Computed values

Compound	Symmetry	System	Method	Remark	Result	measured
CdAl4Sb3AsSe	Pm	-	DFT (PBEsol)	-	volume 27.7 Å³ per atom	-
Ga4NP2As	Cm	phosphorus-site selenium (SeP) (site 2 of 2), 1 in 8	HSE06 hybrid DFT	-	substitution energy 0.25 eV	-
Ni2In3	P-3m1	-	r²SCAN+rVV10	doubtful: it includes the strain energy of another functional's geometry	energy of formation -0.23 eV per atom	formation enthalpy -103.6 kJ/mol (298.15 K, experimental value quoted from Schmid)
BaPtGa3	C2/c	Li substituting for Ga (5-fold site), 1 in 18	MACE-MPA-0 (machine-learned potential)	-	substitution energy 0.70 eV	-
ErH3O3	P6_3/m	(0001) slab, 7.0 Å film	DFT (PBEsol)	not the ground state	largest spin moment on one atom 2.893 μB	-
L12-ordered CrPt3	-	(111) slab, 8.9 Å film	MVS	-	net moment 1.14 μB per atom	-
ZrPd2In	-	(110)-oriented film, about 7 Å thick	HSE06 hybrid DFT	-	theoretical band gap 0.00 eV	-
Ag5Cu4	I4/mmm	-	MACE-MPA-0 (machine-learned potential)	-	bulk modulus 94 GPa	-
RuRhCo	I4mm	-	PET-OMat-S (machine-learned potential)	-	energy of formation 0.10 eV per atom	-
cesium magnesium iodide	P6_3/mmc	iodine-site bromine (BrI), 1 in 18	r2SCAN meta-GGA	-	lattice constant a 8.278 Å; lattice constant c 7.010 Å; mean distance from the doped site to its 2 nearest neighbours 2.658 Å; change in volume per atom -1.006 %	-
TiAu4	C2/m	gold-site nickel (NiAu), 1 in 24	DFT (PBEsol)	-	substitution energy -0.14 eV	-
TaPt	P4/mmm	(101) slab, 9.2 Å film	r2SCAN meta-GGA	-	surface energy 2.37 J/m²	-